DFT results

Crystal; Space group; Case; Method; Volume [Å³/atom]; observed
clinopyroxene CaCoSi2O6; -; spins ferromagnetic; r2SCAN; 11.0; CaCoSi2O6 (C2/c): volume = 11.09 Å³/atom (diffraction)
In4TeSeS2; P3m1; -; PBE+D3(BJ); 29.3; -
SnSi2CGe2; P3m1, no. 156; -; PET-MAD-S 1.6 (machine-learned potential); 19.4; -
PtAg4; Immm, no. 71; -; EAM (force field); 16.2; -
PbSi3C4; P3m1, no. 156; -; AM05; 12.2; -
ZrTaSi2; Pmmm; -; PBEsol; 16.4; -
Li2GeCrS6; R3, no. 146; -; PBEsol; 17.5; -
ordered Zr0.5Hf0.5O2; P21/c, no. 14; -2.25% uniaxial strain along [001]; r2SCAN; 12.6; -